First-principles data

When SnCdY in P4/nmm is calculated with r2SCAN, the formation enthalpy is -0.54 eV/atom.

Experiment gives KHS (R-3m) a formation enthalpy of -264 kJ/mol. When KHS in P2_1/m is calculated with rev-vdW-DF2, the formation enthalpy is -0.83 eV/atom.

When Bi3Ni3Ti2K in Imm2 (temperature: 300) is calculated with Boltzmann equation in PET-OMat (on a structure that the potential relaxed and DFT didn't), the Tr(κ_L)/3 at room temperature (BTE, ML interatomic potential) is 1.40 W m-1 K-1, the lattice thermal conductivity (LTC) along the highest-LTC direction, MLFF-based BTE, 300 K is 1.80 W m-1 K-1, the min. principal κ_L (300 K, BTE, MLIP) is 1.00 W m-1 K-1, the lattice thermal conductivity anisotropy ratio κ_max/κ_min at room temperature (BTE, machine-learned potential) is 1.88, the orientation-averaged phonon thermal conductivity at room temperature excluding phonon-isotope scattering (BTE with MLIP force constants) is 1.40 W m-1 K-1 and the avg. phonon linewidth/frequency (300 K, BTE, ML potential) is 2.7 %.

We ran r²SCAN+rVV10 on NaBP2O7 in Pcca and found that its B is 30 GPa, its shear modulus of elasticity is 25 GPa and its elastic modulus (E) is 59 GPa.

When Cd3IBr5 in P31m is calculated with HSE06+D3, the computed VBM–CBM gap is 3.81 eV.

We ran PBEsol on Sn2In5Sr in I4/mmm and found that its density ρ is 6.99 g/cc and its total DOS at the Fermi energy is 0.52 per eV per atom.

When B8 BaO is calculated with r2SCAN, the hole effective mass in the heaviest direction is 1.83 m₀, the energy separation between the highest and second-highest valence bands at the VBM k-point is 0.86 eV, the minimum energy separation to the next conduction band for states near the CBM is 1.81 eV and the minimum VB1–VB2 splitting over states near the VBM is 0.42 eV.

We ran r2SCAN on La2SbH3 in P-3m1 and found that its density ρ is 5.99 g/cc and its decomposition energy (negative if stable) is 20 meV/atom.

We ran r2SCAN on YAu5 in F-43m (no spin) and found that its formation enthalpy is -0.47 eV/atom.

We ran HSE06, of the electrons alone, at long wavelengths on TaHg2NaF8 in P2/m and found that its double refraction is 0.220 and its n is 1.461.

We ran r²SCAN+rVV10 on ZnHfB2O6 in R-3 and found that its density ρ is 6.16 g/cc, its decomposition energy (negative if stable) is 40 meV/atom and its cohesive energy per atom is 6.61 eV/atom.

When HgPSe2S in P-1 is calculated with HSE06, the computed VBM–CBM gap is 1.88 eV.

When Ga2YSi2 in P-3m1 is calculated with phonons alone in PBEsol, at 300 K, the electron mean free path at room temperature is 12.9 nm.

We ran time-dependent LDA on cubic perovskite CaCsCl3 in Pm-3m and found that its main peak position of the TDDFT energy-loss function is 20.3 eV.

We ran linear response in PBEsol on Al2Zn in P-3m1 and found that its electron-phonon coupling constant λ is 0.52.

When NiThGe in F-43m is calculated with r2SCAN, the dω/dP of the highest-frequency Γ-point mode is 2.44 cm⁻¹ per GPa, the Grüneisen constant of the highest-wavenumber vibration at the Brillouin zone centre is 1.64, the pressure coefficient of the highest-frequency Raman mode is 2.44 cm⁻¹ per GPa, the min. mode Gruneisen parameter at Γ (wavenumbers over 50 cm⁻¹) is 1.64, the bulk modulus under hydrostatic pressure is 117 GPa and the frequency of the highest optical mode at q = 0 neglecting LO–TO splitting is 173 1/cm.

When ScTeCl in C2/m is calculated with r²SCAN+rVV10 (remark: without LO-TO splitting), the highest phonon wavenumber at q = 0 (without LO–TO splitting) is 290 1/cm.

We ran r2SCAN on nordenskiöldine (CaSnB2O6) and found that its ε_∞ is 3.10.

When Ge23Si4 in Fd-3m (gap: HSE06, wavelength: 589, thickness: 500) is calculated with r²SCAN+rVV10 with independent particles and HSE06's gap, at long wavelengths, the static refractive index in the independent-particle approximation is 3.75 and the independent-particle birefringence Δn in the long-wavelength limit is 0.000.

We ran r2SCAN on PdLaSi3 in I4mm and found that its shear modulus of elasticity is 58 GPa and its elastic modulus (E) is 148 GPa.

We ran r2SCAN on Dy4Rh3Pd2Bi4 in P-43m and found that its density ρ is 11.17 g/cc and its total DOS at the Fermi energy is 0.684 per eV per atom.

When B2 MgY is calculated with phonons alone in r²SCAN, at 300 K, the electronic mean free path ℓ at room temperature calculated with r²SCAN is 4.2 nm.

Measurements on MoLiCsO4 (F-43m) find an optical gap of 4.2 eV (single crystal, optical absorption edge). When MoLiCsO4 in I-4 is calculated with r²SCAN+rVV10, the computed VBM–CBM gap is 4.93 eV.

When BiB3O6 in C2 is calculated with r²SCAN+rVV10, the formation enthalpy is -2.27 eV/atom.